Simulation summary

r2SCAN, against HSE06's band edges run on minium (Pb3O4), interstitial Ag (Ag_i) finished: donor level below the CBM = 0.15 eV, acceptor level position above Ev = 1.94 eV, deepest defect level measured from the nearest band edge = 0.15 eV
the study of adsorption in HSE06+D4 (starting from r2SCAN+rVV10's structures) run on rock-salt BaS(100) slab (space group Fm-3m, No. 225) finished: HSE06+D4 adsorption energy of hydrogen = 1.73 eV
r2SCAN run on MgZn2O3 (space group Immm) finished: mean atomic volume = 10 Å^3/atom
r2SCAN-L run on nickeline (NiAs) (space group P63/mmc) finished: density ρ = 7.69 g/cc, density of states at the Fermi energy = 0.52 per eV per atom; vs lab value: density = 7.57 g/cm³ (niccolite, 273 K)
r2SCAN run on HfSb (space group P213, No. 198) finished: shear modulus = 61 GPa, tensile modulus = 155 GPa
r2SCAN run on LiPtGa (space group P63/mmc, No. 194) finished: E_f = -0.7 eV per atom
RPBE run on In4Se5S (space group C2/m), (001) surface (remark: relaxed again to a volume 12% larger than its try's) finished: adsorption energy of atomic carbon at the GGA-RPBE level = 4.22 eV
G₀W₀@r2SCAN run on defect chalcopyrite ZnGa2S4 (space group I-4, No. 82), start: r²SCAN finished: smallest vertical quasi-particle gap at the G₀W₀ level with an r²SCAN reference = 3.98 eV, Eg,dir − Eg (G0W0 on r2SCAN) = 0.00 eV
r2SCAN run on monoclinic AlNbO4 finished: electron polaron level below the CBM = 1.20 eV, self-trapping energy of the electron polaron = 0.38 eV, EST (electron localised on a metal or metalloid) = 0.38 eV
HSE06 run on K2Ga4O7 (space group P-31m, No. 162) finished: theoretical E_gap = 4.9 eV
HSE06 run on CaSnO3 (space group Cmcm, No. 63) finished: theoretical smallest direct gap = 4.32 eV, theoretical energy gap including spin-orbit interaction = 4.32 eV; vs lab value: CaSnO3 (Pnma): band gap = 4.6 eV (powder, diffuse reflectance)
r2SCAN run on Ag2InGaO4 (space group P-3m1, No. 164), neutral O monovacancy (V_O) finished: change in net magnetic moment per vacancy = 0.00 μB